Simulation summary

PBE predicts that PbGeSi4N8 (No. 82) has a hole effective mass (harmonic mean over directions) of 1.484 m_0. PBEsol predicts that SnTiSr2O6 (No. 225) (biaxially strained by -1% in the (001) plane) (remark: doubtful) has a me* of 2.77 m_0. PET-MAD-S 1.6+D3(BJ) (machine-learned potential) predicts that platinum disulfide (PtS2) (No. 164) (under biaxial strain of +1.6% in the (0001) plane, other dimensions fixed) (remark: doubtful: it relaxed to a cell whose proportions differ from the given one's by over 8%) has an E_strain of 6.697 meV per atom and an avg. in-plane stress (+ = tension) of 3.535 GPa. PBEsol predicts that tin nitride (Sn3N4) (No. 159) has a theoretical minimum direct energy gap of 0.313 eV. Measurements on Sn3N4 (Fd-3m) find a band gap of 1.6 eV (powder, soft X-ray absorption and emission spectroscopy). HSEsol predicts that 6H-zinc sulphide (relaxed from P63mc) has a theoretical minimum direct energy gap of 3.261 eV. Measurements on ZnS (P63mc) find a band gap of 3.84 eV (6H). PBE+D3(BJ) gives trigonal Te (P3221) (+2.4% uniaxial strain along [0001]) an E_strain of 3.178 meV per atom and a stress along the uniaxial loading direction (positive for tension) of 1.367 GPa. RPBE predicts that Co2CS (Pmn21) (on the lattice of Co2CSe) has a theoretical band gap Eg of 0.0 eV. PET-OMat-S (machine-learned potential) predicts that NbSiC2 (No. 156) has a modulus of rigidity (Hill average) of 62.22 GPa, a Hill-averaged Young's modulus of 168.0 GPa, an elastic constant C11 of 318.8 GPa, an elastic constant C12 of 100.6 GPa, an elastic constant C13 of 117.1 GPa and an elastic constant C33 of 383.6 GPa. r2SCAN gives In6P2AsSb3 (No. 25) a wavenumber of the lowest-lying optical phonon at the Brillouin zone centre (negative if imaginary) of 33.54 1/cm. AM05+SOC predicts that SnGe (No. 186) (remark: doubtful: it includes the strain energy of another functional's geometry) has a ΔHf of 0.0 eV per atom. PBEsol predicts that smithsonite (ZnCO3) (R-3c) (-0.8% biaxial strain in the (0001) plane) has a me* of 0.68 m_0. LDA predicts that marcasite iron ditelluride (No. 58) (remark: doubtful: it includes the strain energy of another functional's geometry) has a ΔHf of -0.2 eV per atom. When it is measured, the formation enthalpy is -17.2 kcal/mol (298 K). r2SCAN gives BiTl (No. 221) a density of states N(E) averaged over approximately EF ± 0.2 eV of 0.593 states/eV per atom. PET-MAD-S 1.6 (machine-learned potential) predicts that Zn2Sc2CP2 (No. 187) (biaxially strained by -1.2% in the (0001) plane) has an E_strain of 3.421 meV per atom and an avg. in-plane stress (+ = tension) of -2.770 GPa. GW (G0W0 from PBE) gives tetragonal BaTiO3 (P4mm) a theoretical minimum direct energy gap of 3.721 eV. Measurements on it find a smallest direct gap of 3.05 eV (298 K, optical absorption). r2SCAN+rVV10 predicts that TiZrMg2O6 (No. 123) has a modulus of rigidity (Hill average) of 82.76 GPa, a Hill-averaged Young's modulus of 216.1 GPa, an elastic constant C11 of 292.9 GPa, an elastic constant C12 of 172.7 GPa and an elastic constant C13 of 94.20 GPa.